Co2NiAl3 [No. 123]
functional: r2SCAN meta-GGA
formation enthalpy: -0.57 eV/atom

MgHfPtZn [No. 216], +0.75% (001) biaxial strain
functional: HSE06 hybrid DFT
remark: without LO-TO splitting
highest-frequency Γ mode without LO–TO splitting: 273 cm^-1

TaW2B6 [No. 166], under uniaxial strain of -1.5% in the [11-20] direction
functional: HSE06 hybrid DFT
cell volume per atom: 8.8 Å³ per atom

silver indium ditelluride [No. 121], +0.5% (110) biaxial strain
functional: PET-MAD-S 1.6 (machine-learned potential)
cell volume per atom: 34.6 Å³ per atom
experimental value: unstrained AgInTe2 (I-42d): volume = 33.02 Å³/atom (diffraction)

In4AlAs4Sb [No. 160]
functional: HSE06 hybrid DFT
calculated electronic band gap: 0.49 eV

In2Al2NP3 [No. 38]
functional: HISS
cell volume per atom: 19.6 Å³ per atom

Cs2Li4AsSb [No. 25]
functional: MACE-MPA-0 (machine-learned potential)
arithmetic mean of the Voigt and Reuss shear moduli: 12.32 GPa
E_Hill: 30.54 GPa
Poisson's ratio (Hill): 0.240
polycrystalline P-wave velocity: 3.268 km/s
polycrystalline shear wave velocity: 1.912 km/s
Debye temperature derived from elastic moduli: 202.7 K

Ni2PdGe [No. 123]
functional: HSE06 hybrid DFT
frequency of the lowest Γ-point optical mode (negative values denote imaginary frequencies): 80.36 cm^-1

InAl3P4 [No. 25], at the lattice parameters of InAl3As4
functional: HSE06 hybrid DFT
calculated direct gap E_g,dir: 2.334 eV

CoNiTe2O2 [No. 99], -1.2% (001) biaxial strain
functional: DFT (PBEsol)
magnetic moment: 0.12 μB per atom

HgZn3Se4 [No. 156], at the lattice parameters of HgZn3S4
functional: DD-RSH-CAM
calculated direct gap E_g,dir: 2.067 eV

InCl2Br [No. 12]
functional: HSE06+BSE
E_b^exc of the direct-exciton ground state: 1.306 eV
E_X (lowest bright state): 3.441 eV
refractive index at 589 nm including excitonic effects: 2.034